Simulation summary

Task: estimate the CHGNet 0.3.0 (machine-learned potential) result for monoclinic Ge9Si7 (space group Pm, #6) ((100)-plane biaxial strain: +1.2%).
Answer: V/N 22.5 Å³ per atom

Q: What does PET-OMat-S+D3(BJ) (machine-learned potential) give for WMoSSe3 (space group Cm) (-2.4% biaxial strain in the (100) plane)?
A: The V/N is 18.6 Å³ per atom.

Task: estimate the rVV10 result for rhombohedral SnGeSb4Se8 (space group R-3m, #166).
Answer: V/N 27.6 Å³ per atom

Q: What does r²SCAN give for monoclinic AlGaIn4N6 (space group Cm, #8) (-1.2% [100] uniaxial strain)?
A: The V/N is 13.8 Å³ per atom.

Task: estimate the r²SCAN result for orthorhombic SnIn2AgAu4 (space group Pmm2, #25) (-2.25% [100] uniaxial strain).
Answer: V/N 20.6 Å³ per atom

Task: estimate the PET-MAD-S 1.6 (machine-learned potential) result for orthorhombic WAsO5 (space group Pnma, #62).
Answer: V/N 15.1 Å³ per atom

Q: What does PBE+D3(BJ) give for tetragonal SnMgO2 (space group P4mm, #99)?
A: The V/N is 17.0 Å³ per atom.

Q: What does GFN1-xTB (tight binding) give for rock-salt CuCl?
A: The V/N is 16.7 Å³ per atom.
Experimentally, CuCl (P63mc) has a volume of 21.25 Å³/atom (diffraction).

Q: What does GGA-PBE give for Au4SnIn (space group R3) (at 8 GPa)?
A: The V/N is 19.2 Å³ per atom.

Q: What does PET-OMat-S (machine-learned potential) give for orthorhombic Sn2LaKO6 (space group Amm2, #38) ((010)-plane biaxial strain: +2%)?
A: The V/N is 14.3 Å³ per atom.

Q: What does SevenNet-0 (machine-learned potential) give for monoclinic Ni2Pt2GeSi3 (space group Pm, #6) ((001)-plane biaxial strain: -1.6%)?
A: The V/N is 14.0 Å³ per atom.

Q: What does GGA-PBEsol give for tetragonal NbScO4 (space group P-4m2, #115) (under an applied pressure of 6 GPa)?
A: The V/N is 10.1 Å³ per atom.

Q: What does r²SCAN give for orthorhombic SnIn3Cu2Au2 (space group Pmm2, #25) ((010)-plane biaxial strain: -1%)?
A: The V/N is 19.5 Å³ per atom.

Task: estimate the PET-OMat-S (machine-learned potential) result for tetragonal Pd2KAs2 (space group P4/mmm, #123).
Answer: V/N 20.6 Å³ per atom

Q: What does GGA-PBE give for AlScTa2O8 (space group I-4)?
A: The V/N is 10.5 Å³ per atom.

Task: estimate the GGA-PBE result for YAgSi (space group P-62m).
Answer: V/N 20.2 Å³ per atom